First-principles data

Within DFT-PBEsol, magnesioferrite (MgFe2O4) (remark: not the ground state) is found to have a total magnetic moment per atom of 1.25 Bohr magnetons per atom. In experiments on it, the saturation moment per atom is 0.157 μB (spinel, extrapolated to 0 K).

Within DFT-PBEsol, ordered Si2.5Ge0.5N4 (Pm) is found to have a formation energy of -1.08 eV/atom.

Cr2GaC MAX phase (ε_[1-100] = +1.5%, uniaxial) was studied in DFT-PBEsol, where its V/N equals 10.9 Å^3/atom.

Mg3 Sc1 (Pm-3m) was studied in DFT-PBE, where its density equals 2.134 g/cm^3, its average nearest-neighbor distance equals 3.189 Å, its lattice parameter along the a axis equals 4.510 Å and its mean bond length between the Mg site and its 12 nearest neighbours equals 3.189 Å.

Within PBE+SOC, GaBSF4 (F-43m) (remark: doubtful) is found to have an average DOS within approximately ±0.2 eV of the Fermi level of 0.168 states/eV per atom.

Ag1 O3 Ta1 (R-3c) was studied in DFT-r2SCAN, where its V/N equals 12.2 Å^3/atom. In experiments on Ag1 O3 Ta1 (R3c), the volume is 12.10 Å³/atom (diffraction).

Within GW (G₀W₀@PBE), ordered AlSb0.25As0.75 (P-43m) (biaxially strained by +1.5% in the (001) plane) is found to have a computed Eg^dir of 1.157 eV.

Hf2 O8 Si1 Zr1 (Pmm2) was studied in MACE-MPA-0 (machine-learned potential), where its V/N equals 11.0 Å^3/atom.